We ran LAK on cubic InCu4Sc in F-43m, cubic and found that its density of states within about 0.2 eV of the Fermi level is 0.096 states/eV per atom.
When tetragonal Zn2V6C in I4/mmm, tetragonal is calculated with vdW-DF3-opt1, the density of states within about 0.2 eV of the Fermi level is 0.715 states/eV per atom.
We ran r2SCAN+D4 on InGa2N2As in Imm2 (-1.5% biaxial strain in the (001) plane) and found that its density of states within about 0.2 eV of the Fermi level is 0.113 states/eV per atom.
When Ir ([111] axis strained uniaxially by -1.5%) is calculated with r2SCAN, the density of states within about 0.2 eV of the Fermi level is 0.880 states/eV per atom, the mean Fermi velocity is 8.148 10⁵ m/s, the Drude plasma energy (mean over directions) is 10.85 eV, the Drude plasma energy (in the basal plane) is 10.85 eV, the Drude plasma energy (along c) is 10.85 eV and the resistivity times mean free path, ρλ (mean over directions) is 3.723 10⁻¹⁶ Ω m². When Ir (Fm-3m) is measured, the product of resistivity and mean free path is 3.8 10⁻¹⁶ Ω m² (film, 295 K, by Fuchs' model, Fuchs-Sondheimer fit of resistivity against thickness).